First-principles data

PET-OMAD-S (machine-learned potential) run on half-Heusler lithium zinc phosphide, at 6 GPa finished: shear modulus (Hill average) = 61.26 GPa, Young's modulus (Hill average) = 150.1 GPa, elastic constant C11 = 158.0 GPa, elastic constant C12 = 57.55 GPa, elastic constant C44 = 69.94 GPa, Poisson's ratio (Hill average) = 0.225
GGA-PBEsol run on cubic SrF2 [Fm-3m] finished: shear modulus (Hill average) = 34.69 GPa, Young's modulus (Hill average) = 89.84 GPa, elastic constant C11 = 125.8 GPa, elastic constant C12 = 46.58 GPa, elastic constant C44 = 31.74 GPa; vs experiment: shear modulus = 35 GPa (cubic, polycrystal, 293 K), Young's modulus = 89 GPa, C11 = 124 GPa, C12 = 42.98 GPa (300 K, ultrasonic pulse-echo), C44 = 31.9 GPa (298 K, ultrasonic pulse superposition)
MACE-MPA-0+D3(BJ) (machine-learned potential) run on Al3BN2P2 [P-4m2] finished: shear modulus (Hill average) = 71.70 GPa, Young's modulus (Hill average) = 182.5 GPa, elastic constant C11 = 228.3 GPa, elastic constant C12 = 58.54 GPa, elastic constant C13 = 107.4 GPa, elastic constant C33 = 203.6 GPa
MACE-MPA-0 (machine-learned potential) run on TiRu3Al2 [P-3m1] finished: shear modulus (Hill average) = 116.9 GPa, Young's modulus (Hill average) = 295.0 GPa, elastic constant C11 = 349.7 GPa, elastic constant C12 = 119.1 GPa, elastic constant C13 = 139.6 GPa, elastic constant C33 = 357.9 GPa
PET-OMAD-S (machine-learned potential) run on germanium(IV) oxide [I41/amd] finished: shear modulus (Hill average) = 88.41 GPa, Young's modulus (Hill average) = 227.2 GPa, energy relative to the rutile structure = 75.65 meV/atom, Poisson's ratio (Hill average) = 0.285, longitudinal speed of sound in a polycrystal = 7.297 km/s, transverse speed of sound in a polycrystal = 4.001 km/s; vs experiment: GeO2 (amorphous): Poisson's ratio = 0.21, transverse speed of sound = 2.21 km/s (290 K); GeO2 (amorphous, glass): Young's modulus = 43.3 GPa; GeO2 (rutile, P42/mnm): longitudinal speed of sound = 8.56 km/s (293 K, Hill average of single-crystal elastic constants, ultrasonic pulse); GeO2 (tetragonal, P42/mnm): shear modulus = 150 GPa (isotropic average)
PET-OMAD-S (machine-learned potential) run on TiTaWAl5 [P4/mmm] finished: shear modulus (Hill average) = 70.41 GPa, Young's modulus (Hill average) = 179.2 GPa, elastic constant C11 = 191.3 GPa, elastic constant C12 = 134.9 GPa, elastic constant C13 = 84.06 GPa, elastic constant C33 = 196.3 GPa
PET-OMAD-S (machine-learned potential) run on Sn [P63/mmc] finished: shear modulus (Hill average) = 17.37 GPa, Young's modulus (Hill average) = 45.70 GPa, elastic constant C11 = 65.51 GPa, elastic constant C12 = 30.83 GPa, elastic constant C13 = 27.01 GPa, elastic constant C33 = 70.95 GPa; vs experiment: Sn (I41/amd): Young's modulus = 50 GPa (293 K, annealed); Sn (tetragonal, I41/amd): shear modulus = 20.4 GPa (polycrystal)
PET-MAD-S 1.6 (machine-learned potential) run on vacancy-ordered double perovskite cesium hexachloroplatinate(IV) finished: shear modulus (Hill average) = 6.95 GPa, Young's modulus (Hill average) = 17.34 GPa, elastic constant C11 = 18.26 GPa, elastic constant C12 = 8.01 GPa, elastic constant C44 = 8.53 GPa, Poisson's ratio (Hill average) = 0.247